filled skutterudite LaFe4Sb12, iron-site ruthenium, 12.5% Ru / MS2 (remark: doubtful) / density of states within about 0.4 eV of the Fermi level: 0.234 states/eV per atom / spin polarisation near the Fermi level: -72.30 %
Sc2AlN3 [C2/m], (0 0 1)-oriented surface, 17.7 Å film / LAK (remark: doubtful: it includes the strain energy of another functional's geometry) / surface energy: 2.1 J/m²
HfSSe [P-3m1], two-dimensional structure, 1 layer / PBE0@PBE / electron affinity: 4.3 eV
wurtzite zinc sulfide [P6_3mc], (10-10)-oriented surface, 9.8 Å film / GLLB-SC / computed band gap: 4.1 eV; vs experiment: bulk ZnS (2H, P63mc): band gap = 3.91 eV (2 K, gap at Gamma)
AlN (aluminum nitride) [F-43m] / DFT (PBE) / volume: 11 Å³ per atom; vs experiment: AlN (P63mc): volume = 10.43 Å³/atom (diffraction)
BiSbSeTe2 [R3m], sheet, 3 layers / DFT-LDA (remark: doubtful) / electron affinity: 4.9 eV
Bi2S3 (bismuth sulfide) [R-3m], two-dimensional structure, 1 layer / PBE+D3(BJ) / electron affinity: 5.3 eV
Nb4CN [P2_1/m], (0 1 0)-oriented surface, 6.2 Å film / DFT (r2SCAN) / surface energy: 3.0 J/m²
Heusler Ru2TiSn, (1 1 0)-oriented surface, 8.8 Å film / r2SCAN+rVV10 (remark: doubtful: it includes the strain energy of another functional's geometry) / surface energy: 2.5 J/m²
3C-silicon carbide [F-43m], (1 1 0)-oriented surface, 15.5 Å film, hydrogen-capped / DFT (PBE) / electron affinity: 3.4 eV
BeCo2Si [Fm-3m], (1 1 0)-oriented surface, 7.5 Å film / DFT (PBEsol) / surface energy: 2.7 J/m²
GaSb (gallium antimonide), thin film exposing the (110) face, about 11 Å thick, with As for the outermost Sb / PBE0@PBE / computed smallest direct gap: 1.523 eV